| formula | space group | method | remark | result | experiment |
|---|---|---|---|---|---|
| CaRhBi2 | P4/nmm | r²SCAN | the magnetic order is undecided | largest atomic magnetic moment 0.35 μB; magnetization 0.04 T; modulus of the electron spin polarization P(EF) 10 %; energetic preference for ferromagnetism over the lowest-lying alternative ordering 0.0 meV per magnetic atom | - |
| SiBr2Cl | C2/m | HSE06 | - | calculated electronic band gap 5.52 eV | - |
| Hg2TeO5 | Pna21 | r2SCAN+rVV10 | - | cell volume per atom 13.4 Å³ per atom | volume = 13.42 Å³/atom (diffraction) |
| Hf4GaN2 | Cmcm | r²SCAN | - | elastic shear modulus 103 GPa; Young's modulus E 263 GPa | - |
| two-layer pseudowollastonite (CaSiO3) | - | an optimally tuned hybrid | - | calculated electronic band gap 8.41 eV | - |
| GaSi2O6 | P-1 | r²SCAN | - | electronic contribution to the dielectric constant from r2SCAN 2.52 | - |
| NiMoTi3 | R3m | r²SCAN | - | ΔHf -0.15 eV/atom | - |
| Al2ZnGeN4 | I-42m | G₀W₀@r2SCAN, with spin-orbit coupling where it matters, at 300 K | - | valence-band density of states mass from G₀W₀ 3.92 mₑ | - |
| MoLaO4 | P21/c | HSE06 | - | calculated minimum direct band gap 2.14 eV; calculated band-gap energy (incl. SOC) 2.12 eV | - |
| VHfBr6(0001) slab | R3 | r2SCAN+U | - | surface energy 0.02 J/m2 | - |
| Bi3Ba5O | I4/mcm | HSE06 | - | calculated minimum direct band gap 0.44 eV | - |
| Ag3Rb3P2 | R-3m | HSE06 | - | calculated minimum direct band gap 2.09 eV | - |